Calculated properties

Ga3Al2NP4 (Cm); DFT (PBEsol); lattice parameter a 6.472 Å; unit cell dimension b 3.737 Å; cell length c 15.35 Å
cubic perovskite KMnF3 (Pm-3m), Cs substituting for K, 1 in 8; DFT (PBEsol); lattice parameter a 4.196 Å; average nearest-neighbor distance at the 12-coordinate dopant site 3.043 Å; ΔV/V (per-atom volumes) 0.985 %
Ge2SbGaTe5 (P3m1), In substituting for Ge (site 1 of 2), 25% In; rev-vdW-DF2; lattice parameter a 4.225 Å; cell length c 16.78 Å; average nearest-neighbor distance at the 6-coordinate dopant site 3.029 Å; ΔV/V (per-atom volumes) 1.534 %
AgTlSe (Pnma); DFT (PBE); lattice parameter a 8.467 Å; unit cell dimension b 4.694 Å; cell length c 7.667 Å; density ρ 8.528 g/cc; nearest-neighbor distance averaged over all atoms 2.890 Å; shortest interatomic distance 2.693 Å [expt.: a = 7.476, b = 4.638, c = 8.69 Å (diffraction, on the paper's own axes), density 8.93 g/cm³ (TiNiSi type, X-ray diffraction)]
Zr4PtPd3Si4 (Pm), scandium at the zirconium position (Sc_Zr) (site 2 of 4), 1/8 substitution; DFT (PBE); lattice parameter a 6.649 Å; unit cell dimension b 3.919 Å; cell length c 7.640 Å; average nearest-neighbor distance at the 15-coordinate dopant site 3.076 Å; ΔV/V (per-atom volumes) 0.032 %
pyrite iridium dioxide; DFT (PBEsol); lattice parameter a 4.859 Å; density ρ 12.99 g/cc; nearest-neighbor distance averaged over all atoms 1.988 Å; shortest interatomic distance 1.988 Å [expt.: IrO2 (tetragonal, P42/mnm): density 11.66 g/cm³]
Ga2AlP2As (P3m1); DFT (PBE); lattice parameter a 3.949 Å; cell length c 9.668 Å
PbBrI (P3m1); rev-vdW-DF2; lattice parameter a 4.495 Å; cell length c 6.639 Å; density ρ 5.919 g/cc; nearest-neighbor distance averaged over all atoms 3.127 Å; average interlayer spacing 6.639 Å
ordered Ge0.25Si0.75 (P-4m2); DFT (PBEsol); lattice parameter a 3.887 Å; cell length c 5.496 Å; density ρ 3.137 g/cc; nearest-neighbor distance averaged over all atoms 2.371 Å; average distance from Ge to its 4 nearest neighbors 2.398 Å
Mn2P (dimanganese phosphide) (P-62m), boron at the phosphorus position (B_P) (site 1 of 2), 1/9 substitution; DFT (PBE); lattice parameter a 6.028 Å; cell length c 3.240 Å; average nearest-neighbor distance at the 9-coordinate dopant site 2.285 Å; ΔV/V (per-atom volumes) -1.966 %
HfWC (P3m1), boron at the carbon position (B_C), 1/9 substitution; DFT (r2SCAN); lattice parameter a 3.113 Å; cell length c 5.025 Å; average nearest-neighbor distance at the 6-coordinate dopant site 2.231 Å; ΔV/V (per-atom volumes) 0.593 %
ordered Hf0.5Ti0.5N (P4/nmm); DFT (r2SCAN); lattice parameter a 3.114 Å; cell length c 8.800 Å
FeB-type TiSi (Pnma); DFT (PBEsol); lattice parameter a 6.457 Å; unit cell dimension b 3.619 Å; cell length c 4.965 Å [expt.: a = 6.55, b = 3.64, c = 4.99 Å (published cell of synthetic TiSi, on the paper's own axes)]
ordered Sn0.5Ge0.5Se2, freestanding sheet; DFT (PBEsol); lattice parameter a 3.689 Å; unit cell dimension b 6.404 Å; nearest-neighbor distance averaged over all atoms 2.593 Å; distance between the outermost atomic planes 3.127 Å; average distance from Se to its 3 nearest neighbors 2.634 Å
NbSn2 (Fddd), antimony at the tin position (Sb_Sn) (site 2 of 2), doped with 4.17% antimony; DFT (PBEsol); lattice parameter a 5.619 Å; unit cell dimension b 9.811 Å; cell length c 19.06 Å; average nearest-neighbor distance at the 15-coordinate dopant site 3.352 Å; ΔV/V (per-atom volumes) -0.134 %
CoNiAl2 (P4/mmm); DFT (PBEsol); lattice parameter a 2.820 Å; cell length c 5.775 Å; density ρ 6.203 g/cc; nearest-neighbor distance averaged over all atoms 2.456 Å; shortest interatomic distance 2.450 Å
Al3N2As (Cm); DFT (PBE); lattice parameter a 5.841 Å; unit cell dimension b 10.35 Å; cell length c 3.303 Å
BeCdSn2P4 (I-4); DFT (r2SCAN); lattice parameter a 5.637 Å; cell length c 11.35 Å; density ρ 4.445 g/cc; nearest-neighbor distance averaged over all atoms 2.335 Å; shortest interatomic distance 2.216 Å
RuRhAl2 (P4/mmm), Mn substituting for Ru, 25% Mn; DFT (PBEsol); lattice parameter a 2.977 Å; cell length c 5.928 Å; average nearest-neighbor distance at the 8-coordinate dopant site 2.604 Å; ΔV/V (per-atom volumes) -0.053 %
willemite-II Si3N4 (I-43d), Ga substituting for Si, 16.7% Ga; DFT (PBE); lattice parameter a 6.587 Å; average nearest-neighbor distance at the 4-coordinate dopant site 1.892 Å; ΔV/V (per-atom volumes) 4.618 %
NiO (nickel monoxide) (R-3m); DFT (PBEsol); lattice parameter a 2.925 Å; cell length c 7.076 Å [expt.: a = 2.956, c = 7.228 Å (trigonally distorted rock salt, hexagonal setting, powder X-ray diffraction)]
TiPdGe (P-62m); DFT (PBEsol); lattice parameter a 6.557 Å; cell length c 3.686 Å; density ρ 8.237 g/cc; nearest-neighbor distance averaged over all atoms 2.550 Å; shortest interatomic distance 2.467 Å [expt.: a = 6.603, c = 3.7 Å (X-ray diffraction)]
ordered AlSe0.5S0.5 (Pmn21); DFT (PBE); lattice parameter a 3.745 Å; unit cell dimension b 9.346 Å; cell length c 5.801 Å; density ρ 2.698 g/cc; nearest-neighbor distance averaged over all atoms 2.384 Å; shortest interatomic distance 2.318 Å
ordered In0.5Al0.5As0.5Sb0.5 (R3m), lead at the indium position (Pb_In), 1/7 substitution; DFT (PBE); lattice parameter a 4.415 Å; cell length c 21.56 Å; average nearest-neighbor distance at the 4-coordinate dopant site 2.871 Å; ΔV/V (per-atom volumes) 1.397 %
rock-salt lead(II) selenide, tin at the lead position (Sn_Pb), 1/16 substitution; DFT (PBEsol); lattice parameter a 6.095 Å; average nearest-neighbor distance at the 6-coordinate dopant site 3.001 Å; ΔV/V (per-atom volumes) -0.667 %
InSe (Pnnm); DFT (PBEsol); lattice parameter a 4.471 Å; unit cell dimension b 11.05 Å; cell length c 4.130 Å; density ρ 6.307 g/cc; nearest-neighbor distance averaged over all atoms 2.644 Å; shortest interatomic distance 2.644 Å [expt.: InSe (phase not stated): density 5.55 g/cm³]
ordered GaP0.4As0.6 (Imm2); DFT (PBEsol); lattice parameter a 3.942 Å; unit cell dimension b 19.69 Å; cell length c 5.566 Å; density ρ 4.883 g/cc; nearest-neighbor distance averaged over all atoms 2.386 Å; shortest interatomic distance 2.356 Å
ordered PbS0.5Te0.5 (R-3m); DFT (PBEsol); lattice parameter a 4.356 Å; cell length c 21.30 Å; density ρ 8.173 g/cc; nearest-neighbor distance averaged over all atoms 3.028 Å; shortest interatomic distance 2.974 Å
HfGe3O8 (Cmmm); DFT (r2SCAN); lattice parameter a 6.327 Å; unit cell dimension b 6.452 Å; cell length c 5.950 Å
In3Al2GaAs3Sb3 (Cm); DFT (r2SCAN); lattice parameter a 7.484 Å; unit cell dimension b 12.96 Å; cell length c 7.563 Å; ∠(a, c) of the conventional cell 109.3 °
KAu4In6 (P-6m2); DFT (r2SCAN); lattice parameter a 8.213 Å; cell length c 4.392 Å [expt.: a = 8.058 Å (293 K, X-ray diffraction)]
SnPtSSe3 (Pm), aluminum at the tin position (Al_Sn), doped with 25% aluminum; r2SCAN+D3(BJ); lattice parameter a 5.499 Å; unit cell dimension b 3.726 Å; cell length c 6.410 Å; average nearest-neighbor distance at the 6-coordinate dopant site 2.533 Å; ΔV/V (per-atom volumes) -4.065 %